{"compound": "InTiZrN", "space_group": "P-3m1", "method": "Boltzmann equation in the hybrid HSE06", "remark": "without scattering by electrons; metallic, and in good metals electrons carry most of the heat; the lattice part leaves out scattering by electrons, so may be too high", "max-to-min anisotropy ratio of the phonon thermal conductivity at 300 K from HSE06 BTE calculations": 2.92, "κL along the lowest-κ direction at 300 K (HSE06, BTE) [W/m-K]": 6.74, "HSE06 lattice thermal conductivity κ_lat at 300 K, averaged over x, y and z [W/m-K]": 15.4}
{"compound": "HgCu2GeTe3S", "space_group": "Cm", "method": "Boltzmann equation in the hybrid HSE06", "remark": "k-mesh untested", "max-to-min anisotropy ratio of the phonon thermal conductivity at 300 K from HSE06 BTE calculations": 1.16, "κL along the lowest-κ direction at 300 K (HSE06, BTE) [W/m-K]": 1.32, "HSE06-BTE ⟨κl⟩ at 300 K [W/m-K]": 1.42}
{"compound": "MnCuO2", "space_group": "C2/m", "method": "Boltzmann equation in the hybrid HSE06", "remark": "without scattering by spins", "max-to-min anisotropy ratio of the phonon thermal conductivity at 300 K from HSE06 BTE calculations": 3.43, "κL along the lowest-κ direction at 300 K (HSE06, BTE) [W/m-K]": 9.65, "HSE06 lattice thermal conductivity κ_lat at 300 K, averaged over x, y and z [W/m-K]": 24.74}
{"compound": "InGeTe3", "space_group": "P-31m", "lab value": "InGeTe3 (R-3): thermal conductivity = 0.75 W/(m K) (polycrystal, 95% dense, 295 K, laser flash)", "method": "Boltzmann equation in the hybrid HSE06+D3", "remark": "relaxed again to a c axis 8% shorter than its try's", "max-to-min anisotropy ratio of the phonon thermal conductivity at 300 K from HSE06 BTE calculations": 2.21, "proportion of lattice thermal conductivity due to interband phonon tunnelling at 300 K (Boltzmann transport, HSE06) [%]": 7.26, "average fractional linewidth Γ/ω at T = 300 K from the HSE06 phonon BTE [%]": 3.03, "κL along the lowest-κL direction (HSE06, 300 K) [W/m-K]": 0.90, "HSE06-BTE ⟨κl⟩ at 300 K [W/m-K]": 1.64}
{"compound": "CaSr5O6", "space_group": "C2/m", "method": "Boltzmann equation in the hybrid HSE06", "max-to-min anisotropy ratio of the phonon thermal conductivity at 300 K from HSE06 BTE calculations": 1.25, "κL along the lowest-κ direction at 300 K (HSE06, BTE) [W/m-K]": 5.26, "mode-averaged phonon linewidth normalized by frequency at 300 K with the HSE06 hybrid functional [%]": 3.2, "HSE06 lattice thermal conductivity κ_lat at 300 K, averaged over x, y and z [W/m-K]": 5.78}
{"compound": "Zn7CaO8", "space_group": "P3m1", "method": "Boltzmann equation in the hybrid HSE06", "max-to-min anisotropy ratio of the phonon thermal conductivity at 300 K from HSE06 BTE calculations": 1.06, "κL along the lowest-κ direction at 300 K (HSE06, BTE) [W/m-K]": 15.97, "average fractional linewidth Γ/ω at T = 300 K from the HSE06 phonon BTE [%]": 1.30, "HSE06 lattice thermal conductivity κ_lat at 300 K, averaged over x, y and z [W/m-K]": 16.3}
{"compound": "V2O3", "space_group": "C2/c", "method": "Boltzmann equation in the hybrid HSE06", "remark": "without scattering by spins", "max-to-min anisotropy ratio of the phonon thermal conductivity at 300 K from HSE06 BTE calculations": 1.12, "κL along the lowest-κ direction at 300 K (HSE06, BTE) [W/m-K]": 20.89, "HSE06-BTE ⟨κl⟩ at 300 K [W/m-K]": 22.04}
{"compound": "ZnMg2S3", "space_group": "Cc", "method": "Boltzmann equation in the hybrid HSE06", "max-to-min anisotropy ratio of the phonon thermal conductivity at 300 K from HSE06 BTE calculations": 1.21, "κL along the lowest-κL direction (HSE06, 300 K) [W/m-K]": 11.6, "average fractional linewidth Γ/ω at T = 300 K from the HSE06 phonon BTE [%]": 0.86, "HSE06-BTE ⟨κl⟩ at 300 K [W/m-K]": 12.80}
{"compound": "murdochite-type MnMg6O8", "method": "Boltzmann equation in the hybrid HSE06", "remark": "without scattering by spins", "max-to-min anisotropy ratio of the phonon thermal conductivity at 300 K from HSE06 BTE calculations": 1.00, "κL along the lowest-κ direction at 300 K (HSE06, BTE) [W/m-K]": 15.51, "HSE06 lattice thermal conductivity κ_lat at 300 K, averaged over x, y and z [W/m-K]": 15.51}
{"compound": "KNaEuNbO5", "space_group": "P4/nmm", "method": "Boltzmann equation in the hybrid HSE06", "remark": "without scattering by spins", "max-to-min anisotropy ratio of the phonon thermal conductivity at 300 K from HSE06 BTE calculations": 1.53, "κL along the lowest-κ direction at 300 K (HSE06, BTE) [W/m-K]": 2.17, "HSE06 lattice thermal conductivity κ_lat at 300 K, averaged over x, y and z [W/m-K]": 2.94}
{"compound": "Co4ZnGa11", "space_group": "P2/m", "method": "Boltzmann equation in the hybrid HSE06", "remark": "without scattering by electrons; metallic, and in good metals electrons carry most of the heat; the lattice part leaves out scattering by electrons, so may be too high", "max-to-min anisotropy ratio of the phonon thermal conductivity at 300 K from HSE06 BTE calculations": 1.39, "κL along the lowest-κL direction (HSE06, 300 K) [W/m-K]": 2.27, "HSE06-BTE ⟨κl⟩ at 300 K [W/m-K]": 2.82}
{"compound": "FeCr2S4 (iron chromium sulfide)", "space_group": "C2/m", "lab value": "FeCr2S4 (Fd-3m): thermal conductivity = 2.8 W/(m K) (polycrystal, 295 K, comparison method at room temperature)", "method": "Boltzmann equation in the hybrid HSE06", "remark": "without scattering by spins", "max-to-min anisotropy ratio of the phonon thermal conductivity at 300 K from HSE06 BTE calculations": 2.42, "κL along the lowest-κ direction at 300 K (HSE06, BTE) [W/m-K]": 3.82, "HSE06-BTE ⟨κl⟩ at 300 K [W/m-K]": 6.48, "directionally averaged HSE06 κL at 300 K with 50 nm grains [W/m-K]": 4}
{"compound": "Fe3CaO5", "space_group": "Cmcm", "method": "Boltzmann equation in the hybrid HSE06", "remark": "without scattering by spins", "max-to-min anisotropy ratio of the phonon thermal conductivity at 300 K from HSE06 BTE calculations": 1.80, "κL along the lowest-κL direction (HSE06, 300 K) [W/m-K]": 3.72, "HSE06-BTE ⟨κl⟩ at 300 K [W/m-K]": 4.91}
{"compound": "Mg3SeS2", "space_group": "Cc", "method": "Boltzmann equation in the hybrid HSE06", "max-to-min anisotropy ratio of the phonon thermal conductivity at 300 K from HSE06 BTE calculations": 1.22, "κL along the lowest-κ direction at 300 K (HSE06, BTE) [W/m-K]": 11.67, "average fractional linewidth Γ/ω at T = 300 K from the HSE06 phonon BTE [%]": 0.72, "HSE06-BTE ⟨κl⟩ at 300 K [W/m-K]": 12.97, "directionally averaged HSE06 κL at 300 K with 20 nm grains [W/m-K]": 3.57}
{"compound": "MoLa3O6", "space_group": "R-3", "method": "Boltzmann equation in the hybrid HSE06", "remark": "without scattering by spins", "max-to-min anisotropy ratio of the phonon thermal conductivity at 300 K from HSE06 BTE calculations": 1.48, "κL along the lowest-κL direction (HSE06, 300 K) [W/m-K]": 4.94, "HSE06-BTE ⟨κl⟩ at 300 K [W/m-K]": 6.52}
{"compound": "Sm3Au3Bi4", "space_group": "I-43d", "method": "Boltzmann equation in the hybrid HSE06", "max-to-min anisotropy ratio of the phonon thermal conductivity at 300 K from HSE06 BTE calculations": 1.00, "κL along the lowest-κ direction at 300 K (HSE06, BTE) [W/m-K]": 1.29, "mode-averaged phonon linewidth normalized by frequency at 300 K with the HSE06 hybrid functional [%]": 1.5, "HSE06-BTE ⟨κl⟩ at 300 K [W/m-K]": 1.29}